Simulation summary

Within HSE06@PBE, AlYO3 (space group R-3c) (-1.2% uniaxial strain parallel to [0001]) is found to have a computed VBM–CBM gap of 7.0 eV. HBr (space group I4mm) was studied in HSE06@PBE, where its computed VBM–CBM gap equals 5.4 eV. Zn6P3As (space group R-3m) was studied in DFT (PBEsol), where its computed VBM–CBM gap equals 0.0 eV. Within DFT-LDA, NiRuSi4 (space group R-3m) (pressure: 4 GPa) is found to have a computed VBM–CBM gap of 0.0 eV. Within LDA (VWN), Cu2Pt (space group P-3m1) is found to have a computed VBM–CBM gap of 0.0 eV. Within hybrid DFT (HSE06), TiCl4 (space group P2/c) is found to have a computed VBM–CBM gap of 3.7 eV. Within DFT (PBEsol), HgZnPI (space group Pmm2) (+2% biaxial strain in the (001) plane) is found to have a computed VBM–CBM gap of 1.2 eV. Within GFN1-xTB (tight binding), ordered Ge0.9Si0.1 (space group I-4m2) (biaxially strained by -1.2% in the (001) plane) (remark: doubtful: the gap is so narrow that the bands may be crossed or inverted) is found to have a computed VBM–CBM gap of 0.0 eV. ordered CdS0.5Se0.5 (space group P3m1) was studied in HSE06@PBE, where its computed VBM–CBM gap equals 1.4 eV. Fe2CuScS4 (space group P4/mmm) was studied in DFT (PBEsol), where its computed VBM–CBM gap equals 0.0 eV. V2BiTaLi4O12 (space group R3) was studied in optB88-vdW, where its computed VBM–CBM gap equals 1.4 eV. A sheet of Ga6Te3Se2S (+3% biaxial strain in its plane) was studied in DFT-LDA, where its computed VBM–CBM gap equals 1.0 eV. Within DFT (PBE), CsLiGe2 (space group Imm2) is found to have a computed VBM–CBM gap of 0.2 eV. Within r2SCAN0, epsilon-FeSi (pressure: 16 GPa) (remark: doubtful: the step to a band edge, which was taken from another method's bands, may not hold here) is found to have a computed VBM–CBM gap of 2.4 eV. As measured, FeSi (P213) at ambient pressure has a band gap of 0.04 eV (approximate value, correlation-induced gap). wurtzite SiGe (space group P63mc) was studied in GW (G₀W₀@PBE), where its computed VBM–CBM gap equals 0.9 eV. Experiment gives Si0.5Ge0.5 (alloy, amorphous) an optical gap of 1.45 eV (film, hydrogenated a-Si,Ge:H, about 50 at.% Ge, glow discharge, Tauc plot). ZnCdMg2O4 (space group P3m1) (pressure: 6 GPa) was studied in DFT (PBEsol), where its computed VBM–CBM gap equals 1.0 eV. WSSe (space group P-3m1) (+2% uniaxial strain along [11-20]) was studied in MS2, where its computed VBM–CBM gap equals 0.8 eV. In experiments on WSSe (P3m1), the optical gap is 1.84 eV (film, 1 layer, photoluminescence band centre). Within GW (G₀W₀@LDA), KNbO3 (space group P4mm) is found to have a computed VBM–CBM gap of 2.9 eV. Within DFT (PBEsol), AlRe (space group P4/mmm) (keeping the MnAl lattice) is found to have a computed VBM–CBM gap of 0.0 eV. Within DFT (PBEsol), Si2GeO6 (space group C222) (-2.4% equibiaxial strain in (001), other strain components zero) is found to have a computed VBM–CBM gap of 4.8 eV. Within GW (G₀W₀@LDA), ordered W0.5Mo0.5S2 (space group P-6m2) (biaxially strained by +2.4% in the (0001) plane) is found to have a computed VBM–CBM gap of 1.0 eV. As measured, unstrained W0.5Mo0.5S2 (alloy, P63/mmc) has a band gap of 1.4 eV (photoluminescence at ambient conditions). AlInGa6N8 (space group P-42m) (biaxially strained by +0.5% in the (001) plane) was studied in HSE06@PBE, where its computed VBM–CBM gap equals 2.8 eV. Within DFT (r2SCAN), hcp Ag (space group P6_3/mmc) is found to have a computed VBM–CBM gap of 0.0 eV. When Ag (Fm-3m) is measured, the band gap is 0 eV (a metal, no gap). Co3Ir3MoTi (space group P-4m2) (+2% equibiaxial strain in (001), other strain components zero) was studied in DFT (PBE), where its computed VBM–CBM gap equals 0.0 eV.